With hybrid DFT (HSE06), we obtain for RuRh3Al4 (P4/mmm) a density of states within about 0.2 eV of the Fermi level of 0.141 states/eV per atom, a shear modulus (Hill average) of 129.7 GPa, a Young's modulus (Hill average) of 325.1 GPa, an elastic constant C11 of 402.8 GPa, an elastic constant C12 of 134.2 GPa and an elastic constant C13 of 121.2 GPa. Calculations on NaIn2BiI6 (R3) with AM05 yield an elastic Debye temperature of 68.09 K. With DFT-LDA, we obtain for 1T-titanium ditelluride a volume of 25.4 Å³ per atom. Experiment gives it a volume of 26.76 Å³/atom (diffraction). With DFT (r2SCAN), we obtain for Co4NiPtGa6 (I4/mmm) (at 10 GPa) a change in volume of -4.516 %.